- cubic ZrBaO₃ (space group Pm3̄m, No. 221): GW (G0W0@PBEsol) theoretical bandgap 4.8 eV [lab value: band gap 4.93 eV (powder, diffuse reflectance)]
- B₂NP (space group R3m, No. 160): WC theoretical bandgap 0.2 eV
- In₂TeO (space group Ima2, No. 46): r2SCAN theoretical bandgap 0.9 eV
- LiSbS₂ (space group R3̄m, No. 166), +2% uniaxial strain along [11-20], other dimensions held: PBEsol+D3 theoretical bandgap 0.8 eV
- MoWO₆ (space group Amm2, No. 38), +2% biaxial strain in the (001) plane: PBE theoretical bandgap 1.3 eV
- cubic K3Bi (space group Fm-3m): HSE06@PBE theoretical bandgap 0.7 eV
- TiHfPb₂O₆ (space group P4mm, No. 99): B3LYP theoretical bandgap 4.1 eV
- SnGe₂Si₃N₈ (space group Pm, No. 6): GLLB-SC theoretical bandgap 4.1 eV
- GaAl2P2Sb (space group P3m1): MS2 theoretical bandgap 0.5 eV
- Ti₂SrBaO₆ (space group Fm3̄m, No. 225): rSCAN theoretical bandgap 2.2 eV [lab value: Ba0.5Sr0.5TiO3 (alloy, Pm-3m): optical gap 3.96 eV (film)]
- orthorhombic tridymite (SiO₂) (space group C222₁, No. 20): PBE0@PBE theoretical bandgap 8.0 eV [lab value: SiO2 (quartz, P3121): band gap 9.0 eV (approximate)]
- ZnMgSe₂ (space group R3m, No. 160), +0.5% uniaxial strain along [11-20]: HSE06@PBE theoretical bandgap 2.6 eV
- Sn₂SiGe₃ (space group Cm, No. 8), +1% uniaxial strain along [010]: MS2 theoretical bandgap 0.0 eV
- NiRu₂HfSi₄ (space group Pm, No. 6): rSCAN theoretical bandgap 0.0 eV
- SbAgSn2Al2 (space group P-6m2): r2SCAN theoretical bandgap 0.0 eV
- GeSi₂O₆ (space group C222, No. 21): LDA theoretical bandgap 4.6 eV
- Ru₄Ge₃Sn (space group R3, No. 146): HSE06 (remark: doubtful: the step to a band edge, which was taken from another method's bands, may not hold here) theoretical bandgap 0.4 eV
- HgPbSeTe (space group R3m, No. 160), at 1.5 GPa: rSCAN theoretical bandgap 0.0 eV
- CuAgO (space group Cmme, No. 67), +1.2% uniaxial strain along [001]: HSE06 (remark: doubtful: the step to a band edge, which was taken from another method's bands, may not hold here) theoretical bandgap 1.5 eV
- TaLi₂AsO₆ (space group P4/m, No. 83), on the lattice of Li2TaNbO6: HSE06 theoretical bandgap 1.4 eV
- c-BN, at 4.5 GPa: HSE06 theoretical bandgap 5.8 eV [lab value: BN (zincblende, F-43m) at ambient pressure: band gap 6.4 eV (300 K, indirect)]
- AlN (space group Fm3̄m, No. 225), -3% biaxial strain in the (110) plane: GW (G0W0@PBE) theoretical bandgap 5.6 eV [lab value: unstrained AlN (adamantine, P63mc): band gap 6.2 eV (300 K)]
- TiHfO₄ (space group I4̄m2, No. 119), +2% uniaxial strain along [001], other dimensions held: HSE06 theoretical bandgap 3.8 eV [lab value: TiHfO4 (orthorhombic, Pbcn): optical gap 3.42 eV (film, annealed, indirect allowed transition, XPS Hf:Ti 0.38:0.62, optical absorption)]
- ScSbSe₃ (space group R3m, No. 160), at 8 GPa: LDA theoretical bandgap 0.3 eV
- Sc₂O₂Se (space group I4/mmm, No. 139): LDA (VWN) theoretical bandgap 1.1 eV
- Ga₂InSb₃As₂P₄ (space group P1, No. 1): HSE06 theoretical bandgap 0.0 eV
- Ti₂CaBaO₆ (space group Amm2, No. 38): PBE theoretical bandgap 2.3 eV
- rock-salt KCl (space group Fm3̄m, No. 225): B3PW91 theoretical bandgap 6.9 eV [lab value: band gap 8.7 eV (rock salt, mostly low-temperature values)]
- SnS (space group F4̄3m, No. 216): r2SCAN (remark: doubtful: so small a gap may close between the k-points) theoretical bandgap 0.0 eV [lab value: SnS (alpha-SnS, orthorhombic Pnma): band gap 1.05 eV]
- WS₃ (space group P4̄2₁m, No. 113), at 0.5 GPa: HSE06 theoretical bandgap 1.2 eV
- AlZr₃N (space group Cmcm, No. 63): optB88-vdW theoretical bandgap 0.0 eV
- AlZnFeCr (space group P4mm, No. 99): SCAN theoretical bandgap 0.0 eV